Crystal, Symmetry, Case, Theory, Result, observed
InAl2GaO6, "R3, rhombohedral", -, MACE-MPA-0 (machine-learned potential), lowest optical-branch frequency at the BZ center (negative for an imaginary mode) 159.8 1/cm, -
CuZn5O6, "P-4m2, tetragonal", -, DFT-PBEsol, calculated bandgap energy 0.0 eV, -
cubic perovskite SrRuO3, -, -, DFT-PBE, average volume per atom 13 Å³ per atom, SrRuO3 (Pnma): volume 12.08 Å³/atom (diffraction)
6H-ZnS, -, under uniaxial strain of -1.5% in the [0001] direction, DFT-PBE, average volume per atom 20 Å³ per atom, "unstrained ZnS (16-layer polytype, P63mc): volume 19.78 Å³/atom (diffraction)"